How well do first-principles methods describe Tb2Cu(SO4)2(OH)4 (P21/c)?

### Volume
| source | value | notes |
|---|---|---|
| r²SCAN | 10.56 Å³/atom | calculated |
| r2SCAN+U | 10.58 Å³/atom | calculated |
| experiment | 10.72 Å³/atom | 293 K, diffraction |